Simulation summary

CsBe4Sb3 [P4/mmm] | DFT (r2SCAN) | N(E) within ~0.2 eV of E_F: 0.040 states/eV per atom
CaCrNiAs2 [I-4m2], spins 120° spiral | DFT-LDA | theoretical electronic band gap: 0.00 eV
LiCoSe2 [R-3m] | MS2 | theoretical electronic band gap: 0.83 eV
Ti5Cu7 [P-3m1] | DFT (PBEsol) | ρ: 6.975 g/cc | average distance from each atom to its closest neighbor: 2.499 Å | cell length a: 4.837 Å | lattice parameter c: 8.039 Å | average distance from the Cu site to the atoms in its nearest-neighbour shell: 2.630 Å
Rb2AgCuTe2 [P-6m2], on the lattice of K2AgCuTe2 | DFT (r2SCAN) | Debye temperature Θ_D from the average sound velocity: 207.8 K
MgLu2O4 [Cmce] | SevenNet-l3i5 (machine-learned potential) | minimum optical phonon frequency ω_min at the Γ point (imaginary modes negative): -153.1 cm⁻¹
Cu3SbTe4 [I-42m] | optB88-vdW (remark: doubtful: it includes the strain energy of another functional's geometry) | formation energy from the elements: -0.03 eV atom⁻¹
Ga3BN3Sb [Cm], at 9 GPa | DFT (r2SCAN) | theoretical electronic band gap: 0.00 eV
C8H9NS [P-1] | HSE06+D3 | cell volume per atom: 10.3 Å³ per atom
TiVN2 [C2/m], +0.75% uniaxial strain along [001] | DFT (r2SCAN) | cell length a: 9.715 Å | lattice constant b: 2.943 Å | lattice parameter c: 5.230 Å | ρ: 5.731 g/cc | average distance from each atom to its closest neighbor: 2.026 Å | shortest bond length from Ti to its first coordination sphere: 2.022 Å
Ag5Cu4Ge2Sb [P3m1] | DFT (PBEsol) | cell volume per atom: 16.1 Å³ per atom
NbW3Se7Te [P3m1], +1.5% uniaxial strain along [1-100] | HSE06+D3(BJ) | theoretical electronic band gap: 0.00 eV
Te2AsPCl2 [Cm] | r2SCAN+D3(BJ) | ρ: 4.540 g/cc | average distance from each atom to its closest neighbor: 2.551 Å | cell length a: 25.59 Å | lattice constant b: 3.804 Å | lattice parameter c: 6.716 Å | interaxial angle β in the conventional cell: 104.8 °
In5AlP2As4 [P4mm], -1% uniaxial strain along [110] | PET-OMat-S (machine-learned potential) | cell volume per atom: 22.7 Å³ per atom
Pb2CdSnS4 [R3m] | DFT (PBEsol) | cell volume per atom: 23.6 Å³ per atom
RuPtP [F-43m], +1% biaxial strain in the (110) plane, other dimensions held | LAK | N(E) within ~0.2 eV of E_F: 0.332 states/eV per atom | Fermi velocity averaged over the Fermi surface: 8.818 10⁵ m/s
FeCoIn [I4mm] | WC | magnetic moment: 1.31 μ_B/atom
UAg2Si2 [I4/mmm] | hybrid DFT (HSE06) | N(E) within ~0.4 eV of E_F: 0.291 states/eV per atom | maximum local spin moment: 2.521 Bohr magnetons
C24H16F4I2N2 [P-1], -1.2% uniaxial strain along [010] | HSE06+D3(BJ) (remark: doubtful: the cells may differ in a second way, such as a distortion that only some of them made, so their differences needn't come from the stated change) | theoretical direct band gap: 4.393 eV | directionally averaged hole effective mass (harmonic mean): 4.985 m₀
Hf6CN2 [P-31m], -1% biaxial strain in the (10-10) plane | hybrid DFT (HSE06) | theoretical electronic band gap: 0.00 eV
Pd6Ag2B [Fm-3m] | DFT (PBEsol) | formation energy from the elements: -0.17 eV atom⁻¹
CsCl-type PbTe, at 1.5 GPa | DFT (r2SCAN) | cell volume per atom: 30.6 Å³ per atom [measured: PbTe (Fm-3m) at ambient pressure: volume = 29.18 Å³/atom (diffraction)]
AlGa2N2P [P3m1] | RPA@r2SCAN | formation energy from the elements: -0.63 eV atom⁻¹
Sn2SSe, sheet, +0.75% biaxial strain in its plane | DFT (PBEsol) | directionally averaged hole effective mass (harmonic mean): 0.159 m₀ | energy difference ΔE with respect to the unstrained lattice: 0.891 meV atom⁻¹ | avg. in-plane σ_2D (tension > 0): 0.455 N/m